hexagonal MoReTe4 (#187) by PBEsol → density of states within about 0.2 eV of the Fermi level 0.608 states/eV per atom, spin polarisation near the Fermi level 16.27 %, largest spin moment on one atom 0.344 μB
monoclinic ordered Ge0.125Si0.875 (#8), under 1.5 GPa by HSE06 → computed band gap 1.13 eV
fluorite-type CoSi2, +1.2% (001) biaxial strain by r2SCAN → volume 12.6 Å³ per atom [expt.: unstrained CoSi2 (Fm-3m): volume = 12.87 Å³/atom (diffraction)]
hexagonal ordered MoS0.5Se1.5 (#187) by PBE+D3(BJ) → computed smallest direct gap 0.903 eV
tetragonal In4AsPN2 (#111) by PET-OMAD-S (machine-learned potential) → energy of formation 0.06 eV per atom
hexagonal Mn3Ni3AsP2 (#174), +2.4% (0001) biaxial strain by PBEsol → strain normal to the (0001) plane -2.813 %
tetragonal Ni4AgCuSn2 (#123), -0.5% strain applied along the [100] axis by PBE → density of states within about 0.2 eV of the Fermi level 0.642 states/eV per atom
monoclinic InSbTe3 (#8), under 1 GPa by vdW-DF-cx → density of states within about 0.2 eV of the Fermi level 0.292 states/eV per atom
orthorhombic ordered AlP0.2As0.4Sb0.4 (#44) by PBE → energy of formation -0.35 eV per atom
tetragonal SnZnO2 (#129) by rev-vdW-DF2 → energy of formation -1.30 eV per atom
zircon-type ZrSiO4, -1.5% strain applied along the [110] axis by rigid-ion Morse (force field) → energy relative to the unstrained cell 1.575 meV/atom, uniaxial stress, positive in tension -3.048 GPa
tetragonal Cs2K3CuO2Te (#115) by r2SCAN → energy of formation -1.19 eV per atom
orthorhombic Li2PbSiO4 (#47) by PBE+D3(BJ) → energy of formation -1.73 eV per atom
triclinic MgTiS3 (#1) by MACE-MPA-0 (machine-learned potential) → volume 20.2 Å³ per atom
trigonal MgMnTe2 (#164) by PBEsol (remark: not the ground state) → density 5.649 g/cm³, mean distance to the nearest neighbour 2.889 Å, lattice constant a 4.123 Å, lattice constant c 6.679 Å, mean distance from the Mg site to its 8 nearest neighbours 3.044 Å
tetragonal MoAl2 (#141), +1% (001) biaxial strain by PBEsol → density of states within about 0.4 eV of the Fermi level 0.795 states/eV per atom